DFT results

At the PBE+U level, Ba2CoGa3O8 (P21) shows an average volume per atom of 16.3 Å3/atom.
According to PET-OMat-S (machine-learned potential), Fe6Ge4Li (R-3m) has an average volume per atom of 12.9 Å3/atom. Experimentally, it has a volume of 13.13 Å³/atom (diffraction).
According to r2SCAN, TiW2CN2 (P3m1) (at 2 GPa) has a density of states within about 0.4 eV of the Fermi energy of 0.474 states/eV per atom.
According to r2SCAN, HfN4Nb2V (P2/m) ((100) in-plane biaxial strain of +1.6%, no out-of-plane cell relaxation) has a calculated E_g of 0.00 eV.
According to revTPSS, Co2RhRu (P3m1) has a net magnetization of 0.81 Bohr magnetons per atom.
According to rigid-ion Morse (force field), O4SiSn (Cmmm) (+1% isotropic strain within the (001) plane) has an average volume per atom of 10.2 Å3/atom.
According to PBEsol, InN4Sc3 (C2/m) (+2% isotropic strain within the (001) plane) has an energy relative to the unstrained structure of 11.03 meV per atom and a mean in-plane normal stress in the tension-positive convention of 7.402 GPa.
At the EAM (force field) level, L10 PdPt (-0.5% isotropic strain within the (001) plane) shows an average volume per atom of 14.7 Å3/atom.
At the PET-OMat-S (machine-learned potential) level, IrCo2NiCu4 (P4/mmm) shows a bulk modulus B_0 of 180 GPa.
According to PET-OMat-S (machine-learned potential), Mo2O6RbY (P4/mmm) (remark: without LO-TO splitting) has a highest-frequency Γ mode without LO–TO splitting of 730 1/cm.
According to EAM (force field), AuFe3 (Pm-3m) has an average volume per atom of 12.9 Å3/atom.
According to LDA (VWN), Al4RhRu3 (P4/mmm) (P4/mmm ordering, 33% unlike pairs) (remark: doubtful) has a density of states within about 0.4 eV of the Fermi energy of 0.610 states/eV per atom.
According to PET-OMat-S (machine-learned potential), Cd3Hg3S5Se (Cm) has a bulk modulus B_0 of 50 GPa.
At the PBE+D3(BJ) level, BeBrF (Ima2) (remark: without LO-TO splitting) shows a highest-frequency Γ mode without LO–TO splitting of 925 1/cm.
According to rVV10, GePt4Si (P-6m2) has a density of states within about 0.2 eV of the Fermi energy of 0.448 states/eV per atom.
At the PBE level, C2SiTi (P3m1) (remark: doubtful) shows a m_e* of 0.30 m₀.
At the PBEsol level, CdMg3Se6Zn2 (P31m) shows an orientationally averaged effective hole mass (harmonic average) of 0.328 m₀, a G_H of 17.57 GPa, a Young's modulus E in the Hill approximation of 47.49 GPa, a stiffness matrix element C11 of 78.94 GPa and a stiffness matrix element C12 of 44.09 GPa.
According to PW91, CHfNTa (P4/mmm) has a formation energy per atom of -1.17 eV atom⁻¹.
At the PBEsol level, CsI6PtRb (F-43m) shows a VRH Poisson's ratio of 0.284, a longitudinal wave velocity of the polycrystalline aggregate of 1.894 km/s, a transverse sound velocity v_t of the polycrystalline aggregate of 1.040 km/s and a θ_D from elastic constants of 101.6 K.
According to MACE-MPA-0 (machine-learned potential), Ge3Ru2 (I4/mmm) has an average volume per atom of 14.6 Å3/atom. In experiments on Ge3Ru2 (Pbcn), the volume is 14.68 Å³/atom (diffraction).
At the PBE level, HfZrO4 (HZO) (Pc) (at p = 2.5 GPa) shows an average volume per atom of 11.6 Å3/atom.
At the PBEsol level, HfO8Ti3 (I-42m) shows a calculated E_g of 2.49 eV.
At the PBEsol level, K2MgPtF6 (I4/mmm) (at 5 GPa) shows a calculated minimum vertical band gap of 1.796 eV.
According to PBEsol, WO2 (tungsten dioxide) (P21/c) has a formation energy per atom of -1.72 eV atom⁻¹. In the lab, WO2 (P21/c) shows a formation enthalpy of -589.5 kJ/mol, or -2.037 eV/atom (monoclinic, 298 K).
According to GFN1-xTB (tight binding), GeSi (P21/m) has an orientationally averaged effective hole mass (harmonic average) of 0.172 m₀.
According to PBE, AgBiO12V4 (P-1) (+3% [010] uniaxial strain, lateral dimensions fixed) has a mean nearest-neighbour distance of 1.800 Å, a minimum first-shell coordination distance d_min of V of 1.631 Å and a first-shell V bond distance (max.) of 2.012 Å.
According to r2SCAN, Ga3NAs2 (I-4m2) has an average volume per atom of 18.4 Å3/atom.
At the r2SCAN level, CuNb3 (Pm-3m) shows a formation energy per atom of 0.15 eV atom⁻¹.
At the r2SCAN level, cubic barium titanate (+3.6% [001]/[110] shear strain) shows a m_e* of 0.64 m₀. Experiment gives BaTiO3 (P4mm) an electron mass of 6.5 m_e (n-type).
At the PBE level, C5Nb2Si3 (P3m1) (cell parameters taken from Ti2Si3C5) shows a mean nearest-neighbour distance of 1.931 Å and a mean bond length between the Nb site and its 4 nearest neighbours of 2.046 Å.
At the r2SCAN level, CoMn3 (P4/mmm) (remark: doubtful: it includes the strain energy of another functional's geometry) shows a formation energy per atom of 0.23 eV atom⁻¹.
According to MACE-MPA-0 (machine-learned potential), BaCaHfO6Ti (I-4) has an average volume per atom of 13.2 Å3/atom.